Task: estimate the hybrid DFT (HSE06) result for LiZrIrSn (F-43m, no. 216).
Answer: theoretical band-gap energy 0.0 eV

Task: estimate the hybrid DFT (HSE06) result for PtGeI6 (R-3, no. 148).
Answer: theoretical band-gap energy 1.0 eV

Task: estimate the an optimally tuned hybrid with spin-orbit coupling result for KPbF3 (R3c, no. 161).
Answer: theoretical band-gap energy 6.8 eV

Q: What does hybrid DFT (HSE06) give for potassium trichlorogermanate (P21/m, no. 11)?
A: The theoretical band-gap energy is 4.5 eV.

Q: What does hybrid DFT (HSE06) give for CsNaS (Pnma, no. 62)?
A: The theoretical band-gap energy is 3.6 eV.

Q: What does DFT (r2SCAN) give for antiperovskite Fe3SnN (Pm-3m)?
A: The theoretical band-gap energy is 0.0 eV.

Q: What does hybrid DFT (HSE06) give for K2CuAlC6 (Imma, no. 74)?
A: The theoretical band-gap energy is 4.0 eV.

Q: What does hybrid DFT (HSE06) give for Ge2SiO6 (P42/mnm)?
A: The theoretical band-gap energy is 4.8 eV.

Task: estimate the DD-RSH-CAM result for Li3Al2H8(BH4) (P21, no. 4).
Answer: theoretical band-gap energy 9.2 eV

Task: estimate the r2SCAN+rVV10 result for Fe2Co3RuSi2 (P-4m2).
Answer: theoretical band-gap energy 0.0 eV

Q: What does hybrid DFT (HSE06) give for BaPbSiO3(SeO3) (P1, no. 1)?
A: The theoretical band-gap energy is 4.7 eV.

Task: estimate the DD-r2SCANH result for merwinite (tricalcium magnesium disilicate).
Answer: theoretical band-gap energy 8.7 eV

Q: What does hybrid DFT (HSE06) give for cubic perovskite CsMgH3?
A: The theoretical band-gap energy is 2.8 eV.

Q: What does DFT (r2SCAN) give for K4CuO4 (P-421c, no. 114)?
A: The theoretical band-gap energy is 0.9 eV.

Task: estimate the DFT (r2SCAN) result for lutetium monobismuthide (P63/mmc, no. 194).
Answer: theoretical band-gap energy 0.0 eV
In experiments on LuBi (Fm-3m), the band gap is 0 eV (metallic, no gap).

Q: What does r2SCAN+U give for Ba2CoFeO6 (P4mm, no. 99)?
A: The theoretical band-gap energy is 0.0 eV.